crystal; space group; system; method; remark; result; experiment
Y2Mn2Te5; P-3, no. 147; -; r²SCAN+rVV10; -; calculated least direct gap 0.48 eV; -
ordered PrB2O4I0.5Cl0.5; P-1, no. 2; -; DFT-HSE06; 4f levels left out; calculated band gap 3.69 eV; -
Hf8N5; P-4m2, no. 115; -; DFT-r2SCAN; -; net magnetic moment 0.00 μB/atom; -
Cu2MgSiTe3S; Cm, no. 8; -; DFT-HSE06; -; calculated band gap 1.72 eV; -
LiSrLaAs2; P6_3mc, no. 186; -; G0W0 with spin-orbit coupling; -; calculated band gap 1.22 eV; -
Mg2Sc2Se5; P-1; -; r²SCAN+rVV10; -; volume 22.5 Å³/atom; -
Mg3Hf; Pm-3m, no. 221; without spin polarization; r²SCAN+rVV10; -; "density 4.87 g/cm³; cohesive energy 2.87 eV/atom; states at Fermi level 0.798 per eV per atom"; -
LaCoO3; Pnma, no. 62; -; r²SCAN+U; -; volume 11.5 Å³/atom; LaCoO3 (Pm-3m): volume 11.15 Å³/atom (diffraction)
Cu2Zn3S4; Cm, no. 8; -; r²SCAN+rVV10; -; "density 4.56 g/cm³; energy above competing phases 24 meV/atom; cohesive energy 3.55 eV/atom; states at Fermi level 0.01 per eV per atom"; -
RuV2O5; C2/c, no. 15; -; DFT-HSE06; -; "largest atomic moment 1.44 μB; magnetisation 0.28 T; lead of parallel spins over the best other order -19 meV per magnetic atom"; -
InOsO4; P-42_1m, no. 113; -; DFT-r2SCAN; -; net magnetic moment 0.00 μB/atom; -
Sn2Si; P21/c; -; DFT-r2SCAN; -; net magnetic moment 0.00 μB/atom; -
PNO5; I-4; -; r²SCAN+rVV10; -; calculated least direct gap 3.72 eV; -
ordered ScSn0.5Ge0.5; C2/m, no. 12; -; DFT-r2SCAN; -; formation energy -0.76 eV/atom; -
NiCoSnO5; P-1; -; r²SCAN+U+rVV10; -; formation energy -1.36 eV/atom; -
LiMn8N12; P-6m2, no. 187; -; DFT-r2SCAN; -; "largest atomic moment 2.47 μB; magnetisation 0.20 T; size of the spin polarisation at Fermi level 35 %"; -
CrHfNSe2; P-3m1, no. 164; -; r²SCAN+rVV10; -; volume 17.7 Å³/atom; -
ordered Cs0.25Rb0.75Au; Pmm2, no. 25; -; DFT-HSE06; -; calculated band gap 0.22 eV; -
Fe2Co5Ga; P4/mmm, no. 123; -; DFT-PBEsol; -; net magnetic moment 1.60 μB/atom; -
Y4InN5; P3m1, no. 156; -; DFT-r2SCAN; -; "density 6.04 g/cm³; energy above competing phases 26 meV/atom; cohesive energy 5.84 eV/atom; states at Fermi level 0.08 per eV per atom"; -
Co2HfO6; P-31m; -; DFT-r2SCAN; -; net magnetic moment 0.22 μB/atom; -
SrNb2O4; P2_1/c, no. 14; -; DFT-r2SCAN; -; volume 13.4 Å³/atom; -
In8As7P; F-43m; -; r²SCAN+rVV10; -; formation energy -0.36 eV/atom; -
WFe4SiB2; I4/mcm; (102) surface; DFT-r2SCAN; -; work function 4.54 eV; -
CaMg(PO4)F; C2/c; -; DFT-r2SCAN; -; "density 3.26 g/cm³; energy above competing phases -6 meV/atom; cohesive energy 5.66 eV/atom"; density 3.27 g/cm³ (isokite)
ZnCoFe2V2O10; Pmn2_1, no. 31; -; r²SCAN+U; -; net magnetic moment 0.00 μB/atom; -
Mg7NiO8; P4/mmm, no. 123; -; r²SCAN+U; -; volume 9.3 Å³/atom; -
Rh2Al2Bi; I4/mmm, no. 139; -; r²SCAN+rVV10; -; "density 9.32 g/cm³; energy above competing phases 209 meV/atom; cohesive energy 5.05 eV/atom; states at Fermi level 0.34 per eV per atom"; -
Ca2MnV3O6; C2/m, no. 12; -; DFT-r2SCAN; -; formation energy -2.49 eV/atom; -
MgMnFeS3; P4/nmm, no. 129; -; r²SCAN+rVV10; -; volume 17.6 Å³/atom; -
ScFe4Ga8; I4/mmm; -; DFT-r2SCAN; -; bulk modulus 106 GPa; -
cubic LaH2; -; -; DFT-r2SCAN; -; formation energy -0.74 eV/atom; formation enthalpy -49.6 kcal/mol (dissociation pressure)